In2SnN (space group P63/mmc, No. 194) by DFT (PBEsol) → density of states within about 0.2 eV of the Fermi energy 0.460 states/eV per atom
Sc3CuPd (space group P2/m, No. 10) by PET-OMat-S (machine-learned potential) (remark: without LO-TO splitting) → maximum zone-center phonon frequency (no LO-TO splitting) 233 cm⁻¹
KSmO2 (space group R-3m, No. 166), ε_[11-20] = +1.5%, uniaxial by hybrid DFT (HSE06) → largest on-site spin moment 4.914 μ_B
HfVO4 (space group I-4m2) by DFT (r2SCAN) → volume per atom 12.3 Å³ per atom
Co2PtCu (space group P4mm) by DFT (PBEsol) → formation energy from the elements 0.02 eV atom⁻¹
Fr2Cu2Br3Cl3 (space group R-3m) by DFT (PBEsol) → formation energy from the elements -1.06 eV atom⁻¹
HfSnTe4 (space group P-3m1, No. 164) by r2SCAN+D3(BJ) → calculated band-gap energy 0.00 eV
Cd5HgS3TeSe2 (space group Cm, No. 8), under biaxial strain of -1.6% in the (001) plane by Stillinger-Weber (force field) → volume per atom 26.7 Å³ per atom
RbCoC4O4 (space group I-4, No. 82) by PET-OMat-S (machine-learned potential) → lowest zone-centre optic mode frequency (negative when imaginary) 56.81 cm⁻¹
MnWC2 (space group P63/mmc) by DFT (r2SCAN) (remark: doubtful: a missing or small moment may come from starting with too little spin, or none) → lowest zone-centre optic mode frequency (negative when imaginary) 119.0 cm⁻¹
BaTi2O5 (space group Pnma, No. 62) by GW (G0W0 from r2SCAN) → calculated band-gap energy 4.85 eV; vs observed: BaTi2O5 (C2): band gap = 3.4 eV (single crystal, optical absorption edge)
Cs3Rb2CuBiSb (space group R3m, No. 160), under an applied pressure of 6 GPa by hybrid DFT (HSE06) → conduction-band effective mass 0.44 m_e